Calculated properties

[vdW-DF3-opt2] Er3Al5O12 garnet: speed of sound for longitudinal waves = 7.19 km s⁻¹, transverse sound velocity vt = 4.14 km s⁻¹, Debye temperature θD = 620 K; vs measured: Debye temperature = 630 K
[vdW-DF-cx] orthorhombic cerium tritelluride (#63): speed of sound for longitudinal waves = 3.28 km s⁻¹, transverse sound velocity vt = 1.85 km s⁻¹, Debye temperature θD = 192 K
[DFT (PBEsol)] orthorhombic caesium thiocyanate (#62): speed of sound for longitudinal waves = 2.42 km s⁻¹, transverse sound velocity vt = 1.15 km s⁻¹, Debye temperature θD = 124 K; vs measured: Debye temperature = 132 K (from elastic constants, from room-temperature ultrasonic elastic constants)
[revPBE] YbB6 (Pm-3m): speed of sound for longitudinal waves = 6.79 km s⁻¹, transverse sound velocity vt = 3.80 km s⁻¹, Debye temperature θD = 530 K; vs measured: Debye temperature = 265 K (298 K, from elastic constants, derived from measured elastic constants)
[DFT (LDA)] tetragonal PdPb2 (#140): speed of sound for longitudinal waves = 3.06 km s⁻¹, transverse sound velocity vt = 1.35 km s⁻¹, Debye temperature θD = 161 K; vs measured: Debye temperature = 152 K (calorimetric, low-temperature specific heat)
[optB86b-vdW] rock salt lanthanum mononitride: speed of sound for longitudinal waves = 5.66 km s⁻¹, transverse sound velocity vt = 3.19 km s⁻¹, Debye temperature θD = 400 K; vs measured: Debye temperature = 300 K (B1, calorimetric, computed per mole of metal atoms, not per mole of all atoms, low-temperature specific heat)
[r2SCAN+rVV10] α-SnS (Pnma): speed of sound for longitudinal waves = 3.48 km s⁻¹, transverse sound velocity vt = 2.07 km s⁻¹, Debye temperature θD = 231 K; vs measured: longitudinal speed of sound = 3715 m/s (ultrasonic pulse echo), transverse speed of sound = 1701 m/s (ultrasonic pulse echo), Debye temperature = 270 K (orthorhombic, 80 K)
[DFT (PBEsol)] chalcopyrite CGSe: speed of sound for longitudinal waves = 4.46 km s⁻¹, transverse sound velocity vt = 2.34 km s⁻¹, Debye temperature θD = 278 K; vs measured: Debye temperature = 275 K (chalcopyrite)
[vdW-DF-cx] cubic LaV2Al20 (#227): speed of sound for longitudinal waves = 7.19 km s⁻¹, transverse sound velocity vt = 4.28 km s⁻¹, Debye temperature θD = 552 K; vs measured: Debye temperature = 430 K (CeCr2Al20-type cubic, powder, calorimetric, heat capacity)
[vdW-DF2] Lu (P63/mmc): speed of sound for longitudinal waves = 2.99 km s⁻¹, transverse sound velocity vt = 1.76 km s⁻¹, Debye temperature θD = 186 K; vs measured: longitudinal speed of sound = 2.765 km/s (293 K), transverse speed of sound = 1.574 km/s (293 K), Debye temperature = 166 K (298 K)
[DFT (LDA)] orthorhombic CaBi2 (#63): speed of sound for longitudinal waves = 2.98 km s⁻¹, transverse sound velocity vt = 1.61 km s⁻¹, Debye temperature θD = 173 K; vs measured: Debye temperature = 157 K (orthorhombic ZrSi2 type, single crystal, calorimetric, low-temperature specific heat in 500 Oe)
[r2SCAN+U] Magnéli phase tetravanadium heptoxide: speed of sound for longitudinal waves = 8.51 km s⁻¹, transverse sound velocity vt = 4.44 km s⁻¹, Debye temperature θD = 680 K; vs measured: Debye temperature = 729 K
[vdW-DF-cx] KOs2O6 (Fd-3m): speed of sound for longitudinal waves = 6.10 km s⁻¹, transverse sound velocity vt = 3.55 km s⁻¹, Debye temperature θD = 481 K; vs measured: Debye temperature = 280 K (β-pyrochlore)
[RPBE] tetragonal BaMn2Sb2 (#139): speed of sound for longitudinal waves = 3.18 km s⁻¹, transverse sound velocity vt = 1.75 km s⁻¹, Debye temperature θD = 189 K; vs measured: Debye temperature = 207 K (tetragonal ThCr2Si2-type, calorimetric, PPMS calorimetry)
[DFT (LDA)] rock salt europous oxide: speed of sound for longitudinal waves = 4.95 km s⁻¹, transverse sound velocity vt = 2.87 km s⁻¹, Debye temperature θD = 384 K; vs measured: Debye temperature = 353 K
[LAK] sphalerite (zinc monosulfide): speed of sound for longitudinal waves = 5.54 km s⁻¹, transverse sound velocity vt = 2.95 km s⁻¹, Debye temperature θD = 356 K; vs measured: longitudinal speed of sound = 5.36 km/s (sphalerite), transverse speed of sound = 2.78 km/s (from the shear modulus and density), Debye temperature = 350 K (zinc blende, from elastic constants)
[DFT (LDA)] gupeiite (triiron silicide): speed of sound for longitudinal waves = 7.31 km s⁻¹, transverse sound velocity vt = 3.83 km s⁻¹, Debye temperature θD = 579 K; vs measured: Debye temperature = 437 K (calorimetric)
[RPBE] hexagonal YCo3B2 (#191): speed of sound for longitudinal waves = 7.04 km s⁻¹, transverse sound velocity vt = 4.09 km s⁻¹, Debye temperature θD = 604 K; vs measured: Debye temperature = 573 K (calorimetric, specific heat)
[optB88-vdW] γ-CuI (F-43m): speed of sound for longitudinal waves = 3.25 km s⁻¹, transverse sound velocity vt = 1.56 km s⁻¹, Debye temperature θD = 170 K; vs measured: longitudinal speed of sound = 2.797 km/s (zincblende, single crystal, 300 K, Hill average of single-crystal constants, ultrasonic pulse), Debye temperature = 181 K (zincblende)
[rVV10] hexagonal ReB2 (P63/mmc): speed of sound for longitudinal waves = 7.46 km s⁻¹, transverse sound velocity vt = 4.67 km s⁻¹, Debye temperature θD = 723 K; vs measured: Debye temperature = 738 K (polycrystal, 300 K, from elastic constants, resonant ultrasound spectroscopy)
[BLYP] NiO (Fm-3m): speed of sound for longitudinal waves = 6.50 km s⁻¹, transverse sound velocity vt = 3.38 km s⁻¹, Debye temperature θD = 529 K; vs measured: longitudinal speed of sound = 6.6 km/s (293 K), transverse speed of sound = 3.65 km/s (298 K), Debye temperature = 595 K (NaCl-type, T -> 0 K)
[vdW-DF3-opt2] stibnite diantimony trisulfide: speed of sound for longitudinal waves = 3.45 km s⁻¹, transverse sound velocity vt = 1.94 km s⁻¹, Debye temperature θD = 216 K; vs measured: Debye temperature = 310 K (orthorhombic)
[MS2] cubic dimagnesium plumbide (#225): speed of sound for longitudinal waves = 3.72 km s⁻¹, transverse sound velocity vt = 2.18 km s⁻¹, Debye temperature θD = 241 K; vs measured: Debye temperature = 244 K
[r2SCAN+D3] zinc blende gallium monoarsenide (#216): speed of sound for longitudinal waves = 5.11 km s⁻¹, transverse sound velocity vt = 3.01 km s⁻¹, Debye temperature θD = 350 K; vs measured: longitudinal speed of sound = 5.24 km/s, transverse speed of sound = 3.35 km/s (single crystal, 300 K, piezoelectrically active shear mode), Debye temperature = 340 K (zincblende)